Simulation summary

[LDA] Zn3MgO4 (Pm, monoclinic): theoretical minimum vertical band gap = 1.265 eV [measured: Mg0.25Zn0.75O (alloy, wurtzite, P63mc): band gap 3.8 eV (film, 300 K, optical absorption)]
[HSEsol] HfBa2S4 (I4/mmm, tetragonal): theoretical minimum vertical band gap = 1.731 eV
[GW (G0W0@PBE)] cubic BaSnO3 (Pm-3m): theoretical minimum vertical band gap = 2.644 eV [measured: smallest direct gap 3.5 eV (single crystal, onset of direct absorption, approximate, ellipsometry)]
[HSE06@PBE] T1-phase NbNaO3 (Cmcm, orthorhombic), -4.5% biaxial strain in the (001) plane, other dimensions held: theoretical minimum vertical band gap = 3.752 eV [measured: unstrained NbNaO3 (Pbcm): smallest direct gap 4.45 eV (295 K, spectroscopic ellipsometry)]